Calculated properties

PET-OMat-S+D3(BJ) (machine-learned potential) predicts that Ga<sub>2</sub>TeSe (R3m, rhombohedral) has a V/N of 27.2 A^3/atom.
PET-MAD-S 1.6 (machine-learned potential) predicts that Mg<sub>2</sub>Zn<sub>4</sub>S<sub>3</sub>Se<sub>3</sub> (P3m1, trigonal) has a V/N of 22.2 A^3/atom.
DFT (PBEsol) predicts that RuCoNi<sub>2</sub>Si<sub>8</sub> (P4mm, tetragonal) (biaxial ε<sub>∥</sub> = -3%, (100) plane) has a V/N of 12.8 A^3/atom.
r2SCAN meta-GGA gives TaReS2Te2 (Imm2) (-1.5% biaxial strain in the (010) plane) a V/N of 22.8 A^3/atom.
DFT (PBE) gives NbSiO<sub>4</sub> (Cmmm, orthorhombic) a V/N of 9.9 A^3/atom.
DFT (PBE) gives Hf<sub>2</sub>N<sub>2</sub>O (I4/mmm, tetragonal) a V/N of 17.3 A^3/atom.
DFT (PBE) predicts that Sr<sub>2</sub>TiRuO<sub>6</sub> (I4/m, tetragonal) (biaxial ε<sub>∥</sub> = -1%, (110) plane) has a V/N of 12.1 A^3/atom.
PBE+U predicts that CsCo2Ta3O10 (P4/mmm) has a V/N of 14.9 A^3/atom.
WC gives zinc-blende ZnS (F-43m, cubic) (-2% uniaxial deformation along [111]) a V/N of 19.1 A^3/atom. Experimentally, unstrained ZnS (F-43m) has a volume of 20.51 Å³/atom (diffraction).
DFT (PBE) gives AuAg<sub>9</sub>In<sub>2</sub> (Cmmm, orthorhombic) a V/N of 18.6 A^3/atom.
DFT (PBE) gives Ru<sub>3</sub>Rh (P-6m2, hexagonal) a V/N of 13.8 A^3/atom.
r2SCAN meta-GGA gives Mn5FeSn2 (Amm2) a V/N of 16.0 A^3/atom.